First-principles data

sodium nickel chromium fluoride NaNiCrF6 in P4_2nm, No. 102 by r2SCAN meta-GGA → net moment 0.56 μB per atom
tin platinum sulfide SnPtS4 in C2/m, No. 12, +1.5% biaxial strain in the (001) plane by optB88-vdW → volume 22.2 Å³ per atom
NiAs-type titanium monosulphide by GGA-PBE → lattice constant a 3.258 Å, lattice constant c 6.464 Å, density 4.466 g/cm³, mean distance to the nearest neighbour 2.480 Å, shortest distance from Ti to its first shell of neighbours 2.480 Å, longest distance from Ti to its first shell of neighbours 2.480 Å [experiment: a = 3.3 Å (hP4), density 4.57 g/cm³ (x-ray)]
CdHgS2 in P3m1 by PET-OMAD-S (machine-learned potential) → lowest optical phonon at the zone centre (negative if imaginary) 28.89 cm⁻¹
VTa2CN2 in Pm, No. 6 by WC → density of states within about 0.2 eV of the Fermi level 0.279 states/eV per atom
magnesium zinc oxide MgZn2O3 in P3m1, No. 156, at 4 GPa by GGA-PBE → computed band gap 1.28 eV [experiment: MgZn2O3 (alloy, P63mc): band gap 3.99 eV (film, optical transmission)]
wurtzite SiGe in P63mc, +3% biaxial strain in the (0001) plane by revPBE → energy relative to the unstrained cell 21.65 meV/atom, mean in-plane stress, positive in tension 4.582 GPa
cobalt platinum nickel silicide CoPt3Ni4Si8 in Cm, No. 8 by SevenNet-0 (machine-learned potential) → lowest optical phonon at the zone centre (negative if imaginary) 51.51 cm⁻¹
potassium yttrium tetrafluoride (KYF4) in R-3m, No. 166 by GGA-PBE → lattice constant a 4.027 Å, lattice constant c 21.13 Å, density 3.425 g/cm³, mean distance to the nearest neighbour 2.318 Å, shortest distance from F to its first shell of neighbours 2.159 Å, longest distance from F to its first shell of neighbours 2.496 Å [experiment: KYF4 (trigonal, P31): density 3.49 g/cm³ (300 K)]
ErAl2Ge2 in P-3m1 by GGA-PBE → density of states within about 0.2 eV of the Fermi level 3.405 states/eV per atom, spin polarisation near the Fermi level -94.87 %, largest spin moment on one atom 2.377 μB
PbZnSe2 in R3m by GGA-PBE → energy of formation -0.48 eV per atom
In4SbAs2P in P-42m, No. 111 by PBE+D3 → energy of formation -0.20 eV per atom
Sc-V-Zn compound ScVZn2 in P4/mmm, No. 123 by SevenNet-l3i5 (machine-learned potential) (remark: without LO-TO splitting) → top optical phonon 252 cm⁻¹
sodium lithium carbide NaLiC2 in Imm2, No. 44, +3% biaxial strain in the (010) plane, other dimensions held by GGA-PBE → energy relative to the unstrained cell 3.183 meV/atom, mean in-plane stress, positive in tension 1.491 GPa
lead zirconium hafnium oxide Pb2ZrHfO6 in R3m, No. 160 by LAK → computed smallest direct gap 3.660 eV
Ta3Al5 in Pmmm by GGA-PBEsol → density of states within about 0.2 eV of the Fermi level 0.500 states/eV per atom
GaAlN2 in P3m1, +1% biaxial strain in the (0001) plane by PW91 (remark: doubtful: it includes the strain energy of another functional's geometry) → energy relative to the unstrained cell -6.232 meV/atom
Cd2SSe in R3m, No. 160, +3.6% shear strain between [11-20] and [0001] by GGA-PBE → hole mass (harmonic mean over directions) 0.206 m_e, energy relative to the unstrained cell 1.560 meV/atom, shear stress 0.497 GPa
BiAsSTe2 in R3m, No. 160, on the lattice of BiSbSTe2 by HSE06 hybrid DFT → computed band gap 0.37 eV
Mn-Ir-Cu compound Mn2IrCu in Pmmm, No. 47, +2.4% uniaxial strain along [100] by PET-OMat-S (machine-learned potential) → energy relative to the unstrained cell 4.108 meV/atom, uniaxial stress, positive in tension 4.003 GPa
Ge2As2STe4 in Cm, No. 8 by MS2 (remark: doubtful: it includes the strain energy of another functional's geometry) → energy of formation 0.01 eV per atom
lead zirconium tin oxide Pb2ZrSnO6 in P4/mmm, No. 123 by GGA-PBEsol → energy of formation -1.98 eV per atom
NaKH2O2 in Pm, No. 6 by GGA-PBEsol → mean electron mass 0.48 electron masses
silver aluminium oxide (AgAlO2) in R3m, No. 160, at 4.5 GPa by PBE+D3(BJ) → hole mass (harmonic mean over directions) 1.226 m_e